Simulation summary

[PBE+D3(BJ)] MgCd2TeS2 in Cc (remark: doubtful): reciprocal of the direction-averaged inverse hole effective mass = 0.748 m_e
[PBE+D3(BJ)] rhombohedral BiSbSeTe₂ in R3m, free-standing 2D crystal, 1-layer: reciprocal of the direction-averaged inverse hole effective mass = 0.490 m_e
[r²SCAN] In2AlGaO6 in R3 (remark: doubtful): reciprocal of the direction-averaged inverse hole effective mass = 1.839 m_e
[GGA-PBEsol] monoclinic ordered Cs₀.₅K₀.₅Ag₂Cl₂I₀.₅Br₀.₅ in Pm (remark: doubtful): reciprocal of the direction-averaged inverse hole effective mass = 2.277 m_e
[GGA-PBEsol] rhombohedral CdS₂Se₄Zn₅ in R3: reciprocal of the direction-averaged inverse hole effective mass = 0.287 m_e, formation energy referenced to the R3 phases of Cd₃SSe₂ and Zn₃SSe₂ = 13.5 meV per atom
[rev-vdW-DF2] monoclinic chromium(III) chloride in C2/m (remark: doubtful): reciprocal of the direction-averaged inverse hole effective mass = 2.475 m_e
[GGA-PBEsol] MgCdZn3S5 in R3m: reciprocal of the direction-averaged inverse hole effective mass = 0.533 m_e, Hill-averaged shear modulus GH = 25.25 GPa, Young's modulus (Voigt–Reuss–Hill average) = 67.56 GPa, elastic constant C11 = 103.6 GPa, elastic constant C12 = 53.86 GPa
[LDA] hexagonal As₂Ca₄Se in P-6m2: reciprocal of the direction-averaged inverse hole effective mass = 0.398 m_e
[r2SCAN+rVV10] hexagonal ordered AlSe₀.₅S₀.₅ in P6₃mc, free-standing 2D crystal, 1-layer (remark: doubtful): reciprocal of the direction-averaged inverse hole effective mass = 2.886 m_e
[LAK] Sn4S5Se3 in Pm (remark: doubtful): reciprocal of the direction-averaged inverse hole effective mass = 0.475 m_e
[r2SCAN+D3(BJ)-ATM] orthorhombic InN₃ScY in Imm2 (remark: doubtful): reciprocal of the direction-averaged inverse hole effective mass = 0.636 m_e
[PBE+D3(BJ)] monoclinic ordered W₀.₂₅Mo₀.₇₅S₂ in Cm: reciprocal of the direction-averaged inverse hole effective mass = 0.680 m_e
[PBE+D3(BJ)] trigonal ordered In₀.₅Ga₀.₅Se in P-3m1: reciprocal of the direction-averaged inverse hole effective mass = 0.139 m_e
[PBE+D3(BJ)] rhombohedral ordered ZrNCl₀.₅Br₀.₅ in R3m: reciprocal of the direction-averaged inverse hole effective mass = 0.968 m_e
[GGA-PBE] Al2GaTe2S2 in Pm (remark: doubtful): reciprocal of the direction-averaged inverse hole effective mass = 0.475 m_e
[GGA-PBE] monoclinic cesium germanium chloride in P2₁/m: reciprocal of the direction-averaged inverse hole effective mass = 2.443 m_e
[r2SCAN+D3(BJ)-ATM] cubic Ag₈O₃S in F-43m: reciprocal of the direction-averaged inverse hole effective mass = 0.537 m_e, highest Γ-point phonon frequency of the simulation cell = 584.7 cm-1
[PBE+D3(BJ)] ZrNCl in R-3m, sheet, 2 layers: reciprocal of the direction-averaged inverse hole effective mass = 1.423 m_e
[GGA-PBE] orthorhombic La₂NbO₇Y in Ama2: reciprocal of the direction-averaged inverse hole effective mass = 1.717 m_e
[GGA-PBE] rhombohedral GePb₄SeTe₄ in R3m: reciprocal of the direction-averaged inverse hole effective mass = 0.194 m_e
[PBE+D3(BJ)] AlInGa2Zn2O8 in Pm (remark: doubtful): reciprocal of the direction-averaged inverse hole effective mass = 1.158 m_e
[LDA] orthorhombic antimony telluride in Pnma: reciprocal of the direction-averaged inverse hole effective mass = 1.270 m_e; vs expt.: Sb2Te3 (trigonal, R-3m): hole mass = 0.34 m_e (density-of-states)
[GLLB-SC] cubic C₄Sn₃Zr in P-43m: reciprocal of the direction-averaged inverse hole effective mass = 0.774 m_e
[LDA] TiSn2S6 in C2/m, sheet, 1 layer: reciprocal of the direction-averaged inverse hole effective mass = 0.288 m_e
[r²SCAN] MgAgAs-type LuNiSb: reciprocal of the direction-averaged inverse hole effective mass = 0.211 m_e; vs expt.: hole mass = 1.2 m_e (300 K, density-of-states mass)
[LDA] monoclinic CrMoO₁₂W₂ in Cm (remark: doubtful): reciprocal of the direction-averaged inverse hole effective mass = 1.657 m_e
[GGA-PBE] orthorhombic Ge₃Si₂Sn in Imm2 (remark: doubtful: the gap is so narrow that the bands may be inverted): reciprocal of the direction-averaged inverse hole effective mass = 0.084 m_e
[GGA-PBE] triclinic ordered Ge₂Sn₀.₅Si₀.₅N₄ in P1 (remark: doubtful): reciprocal of the direction-averaged inverse hole effective mass = 1.435 m_e
[r²SCAN] orthorhombic Ge₂MgO₄Sn in Amm2 (remark: doubtful): reciprocal of the direction-averaged inverse hole effective mass = 1.298 m_e
[GGA-PBEsol] Na3I2Br in P-6m2: reciprocal of the direction-averaged inverse hole effective mass = 0.846 m_e
[GLLB-SC] HfPtS2Se2 in Pm, sheet, 1 layer: reciprocal of the direction-averaged inverse hole effective mass = 0.372 m_e
[AM05] cubic Cs₂H₆KSc in Fm-3m: reciprocal of the direction-averaged inverse hole effective mass = 1.121 m_e